Simulation summary

The (1 0 0) surface of tetragonal lutetium nickel borocarbide (I4/mmm, No. 139) (film thickness 3.4 Å) was studied in PW91, where its calculated E<sub>gap</sub> equals 0.00 eV. In experiments on bulk LuNi2B2C (I4/mmm), the band gap is 0 eV (a metal, no gap).

Within PBE+D3(BJ), BiSb3Se2Te4 (Cm) is found to have a formation energy per atom of -0.21 eV per atom.

Within DFT (r2SCAN), a manganese dopant on a scandium site (site 2 of 2) in tetragonal Sc<sub>2</sub>Au<sub>2</sub>SnGe (P-4m2, No. 115) (1 out of 8) is found to have a unit-cell parameter a of 4.495 Å, a c of 6.322 Å, an average bond length at the dopant site (4 nearest neighbors) of 2.694 Å and a per-atom volume change ΔV/V<sub>0</sub> of -0.360 %.

Within DFT (PBE), the (11-20) surface of rhombohedral In<sub>5</sub>P<sub>3</sub>AsSb (R3m, No. 160) (film thickness 4.3 Å) is found to have an EA of 3.62 eV.

Within DFT-LDA, Co2Al5 (C2/m) is found to have a formation energy per atom of -0.38 eV per atom. When Co2Al5 (hexagonal, P63/mmc) is measured, the formation enthalpy is -70 kcal/mol.

cubic indium(III) nitride (F-43m, No. 216) was studied in DFT (PBE), where its average volume per atom equals 16.1 Å³ per atom. Experimentally, InN (P63mc) has a volume of 15.39 Å³/atom (diffraction).

cubic Ge<sub>7</sub>C (P-43m, No. 215) was studied in DFT (PBE), where its formation energy per atom equals 0.30 eV per atom.

WMo3Se8 (P-6m2) was studied in HSE06@PBE, where its calculated widest DOS gap near the Fermi level E<sub>F</sub> equals 1.357 eV and its calculated ε(lowest unoccupied) − ε(highest occupied) equals 1.357 eV.

The (1 0 0) surface of tetragonal Ag<sub>2</sub>InGaSe<sub>4</sub> (I-4, No. 82) (film thickness 12.0 Å) was studied in DFT (PBEsol), where its specific surface energy equals 0.59 J m⁻².

Within HSE06@PBE, the (0 1 0) surface of monoclinic ordered Ga<sub>0.5</sub>Al<sub>0.5</sub>N (Cm, No. 8) (film thickness 6.3 Å) is found to have an ionization potential (IP) of 6.77 eV.

Within DFT (PBE), Cd substituting for Al in ZrZn2Al (P4/mmm) (25% Cd) is found to have an electronic density of states near the Fermi level (within about 0.4 eV) of 0.413 states/eV per atom.

Within DFT (PBE), trigonal SrCd<sub>2</sub>Sb<sub>2</sub> (P-3m1, No. 164) is found to have a formation energy per atom of -0.51 eV per atom.

Within DFT-LDA, the (110) surface of MnRhP4 (P2/m) (4.8 Å film) (remark: doubtful) is found to have an electronic density of states near the Fermi level (within about 0.2 eV) of 0.271 states/eV per atom.

Within DFT (PBE), a neutral vacancy on the magnesium sublattice (site 4 of 8) in trigonal ordered MgS<sub>0.875</sub>Se<sub>0.125</sub> (P3m1, No. 156) (supercell of 48 atoms) is found to have a net spin magnetization integrated over the cell of 1.974 Bohr magnetons and a highest spin magnetic moment among all atomic sites of 0.271 Bohr magnetons.

spinel indium zinc sulfide was studied in PET-OMAD-S (machine-learned potential), where its formation energy per atom equals -0.66 eV per atom.

Within rev-vdW-DF2, a neutral native hafnium interstitial in trigonal HfWN (P31m, No. 157) (supercell of 27 atoms) is found to have an electronic density of states near the Fermi level (within about 0.4 eV) of 0.365 states/eV per atom.

An indium dopant on a cadmium site (next to 4 Te) in orthorhombic Mg<sub>2</sub>Cd<sub>2</sub>STe<sub>3</sub> (Pmm2, No. 25) (1 out of 8) was studied in DFT (PBEsol) (remark: doubtful), where its substitution energy E<sub>sub</sub> equals 0.88 eV.

Within PET-MAD-S 1.6 (machine-learned potential), chalcopyrite silver indium telluride is found to have an average volume per atom of 34.1 Å³ per atom. As measured, it has a volume of 33.02 Å³/atom (diffraction).

The (1 1 0) surface of orthorhombic MnZnPd<sub>2</sub> (Pmmm, No. 47) (film thickness 6.7 Å) was studied in PET-OMat-S (machine-learned potential), where its specific surface energy equals 1.17 J m⁻².

The (1 0 0) surface of monoclinic ordered Sc<sub>0.6</sub>Ga<sub>0.4</sub>N (C2/m, No. 12) (film thickness 13.9 Å) was studied in DFT-LDA, where its specific surface energy equals 1.85 J m⁻².

Sc4InN5 (Immm) was studied in SevenNet-l3i5 (machine-learned potential), where its lowest optical phonon frequency at Γ (imaginary shown as negative) equals 112.8 cm^-1.

rhombohedral K<sub>4</sub>NaCuSb<sub>2</sub> (R-3m, No. 166) was studied in DFT (PBEsol), where its CBM effective mass equals 0.17 mₑ.

Within DFT-LDA, a phosphorus dopant on a carbon site (site 3 of 5) in rhombohedral Ti<sub>2</sub>NbTa<sub>2</sub>C<sub>5</sub> (R3m, No. 160) (5% P doping) is found to have an electronic density of states near the Fermi level (within about 0.4 eV) of 0.316 states/eV per atom.

Within r2SCAN+D3(BJ), a neutral vacancy on the beryllium sublattice in SiS2-type beryllium bromide (supercell of 30 atoms) is found to have an avg. 1NN radial relaxation around the defect (+ outward, − inward) of -0.039 Å and a largest displacement magnitude among host-lattice atoms of 0.366 Å.